First-principles data

## LaYAl2O6 (space group R32), -2.4% biaxial strain in the (0001) plane
HSE06@PBE results
calculated band gap E_g: 6.4 eV

## AgInCuSn (space group Pmn2₁, orthorhombic), [100], [010] shear strain component = +3.6%
DFT-LDA results
calculated band gap E_g: 0.0 eV

## SiS₂ (space group P6₂22, hexagonal)
HSE06@PBE results
calculated band gap E_g: 3.1 eV

## V₃Mn₃Sn₂ (space group Amm2, orthorhombic), +0.8% equibiaxial strain in (001)
DFT-LDA results
remark: doubtful
calculated band gap E_g: 0.0 eV

## CdZnSe₂ (space group P3m1, trigonal), +0.5% equibiaxial strain in (0001)
B3PW91 results
calculated band gap E_g: 1.9 eV
observed: unstrained CdZnSe2 (alloy, F-43m): band gap 2.1 eV (experimental value quoted from Adachi's 2009 compilation)

## 2H-GaAs, under uniaxial strain of +1.5% in the [0001] direction, other dimensions fixed
r2SCAN meta-GGA results
calculated band gap E_g: 0.8 eV
observed: unstrained GaAs (sphalerite, F-43m): band gap 1.42 eV (298 K)

## WMo3N4 (space group P2/m), -1% uniaxial strain along [010]
GGA-PBEsol results
calculated band gap E_g: 0.0 eV

## CdGeO₂ (space group P4/nmm, tetragonal)
r2SCAN+rVV10 results
calculated band gap E_g: 1.6 eV